Experimentally, BiMnO3 (C2/c) has a band gap of 0.9 eV (monoclinic distorted perovskite, powder, soft X-ray emission and absorption). r2SCANh predicts that monoclinic bismuth manganite (No. 15) has a calculated least direct gap of 1.34 eV.